Simulation summary

CdSn5O6 (cadmium tin oxide) (space group Cmm2)
functional: MACE-MPA-0 (machine-learned potential)
remark: doubtful: it includes the strain energy of another functional's geometry
E_f: -1.33 eV per atom

Sn4Si4C5Ge3 (space group P3m1), at a pressure of 1.5 GPa
functional: rev-vdW-DF2
mean atomic volume: 17.0 A^3/atom

SnPbSSe, atomically thin sheet, in-plane ε_xx = ε_yy = +0.75%
functional: GLLB-SC
theoretical E_gap: 2.30 eV

VSe2, sheet
functional: DFT-PBEsol
remark: without LO-TO splitting
highest Γ-point phonon frequency: 352 cm^-1

NaCrSe2 (sodium chromium selenide) (space group R-3m)
functional: revPBE
max. atomic spin moment m_s: 3.059 Bohr magnetons
lab value: ordered moment = 2.36 μB (for Cr, powder neutron diffraction)

KI (potassium iodide) (space group Fm-3m), at a pressure of 4.5 GPa
functional: DFT-PBEsol
mean atomic volume: 34.6 A^3/atom
lab value: KI (Fm-3m) at ambient pressure: volume = 43.78 Å³/atom (diffraction)

HfSeO, sheet, +2% biaxial strain in its plane
functional: DFT-PBE
theoretical minimum vertical band gap: 1.907 eV

GeSi5 (space group Pmma)
functional: Tersoff (force field)
mean atomic volume: 20.4 A^3/atom

Sc2InGa3N6 (scandium indium gallium nitride) (space group Pm)
functional: PET-OMat-S (machine-learned potential)
E_f: -0.58 eV per atom

Mn3FeNi4 (space group Cmmm)
functional: DFT (LDA)
average DOS within approximately ±0.2 eV of the Fermi level: 0.920 states/eV per atom
electron spin polarization in an energy window around E_F: -55.08 %
max. atomic spin moment m_s: 3.354 Bohr magnetons

GaAlN2 (space group R-3m)
functional: DFT-PBEsol
remark: without LO-TO splitting
highest Γ-point phonon frequency: 683 cm^-1

Mn2CoAgSb2 (space group R3m)
functional: MACE-MPA-0 (machine-learned potential)
mean atomic volume: 19.4 A^3/atom

antifluorite Li2Se, +1% equibiaxial strain in (110)
functional: DFT-HSE06
theoretical E_gap: 4.19 eV

B2 RuSi, +2% equibiaxial strain in (001)
functional: optB88-vdW
mean atomic volume: 13.3 A^3/atom

WSSe, atomically thin sheet, in-plane ε_xx = ε_yy = +1.2%
functional: HSE06@PBE
theoretical minimum vertical band gap: 2.181 eV

PbSi2C3 (space group P3m1)
functional: GW (G₀W₀@PBE)
theoretical minimum vertical band gap: 2.055 eV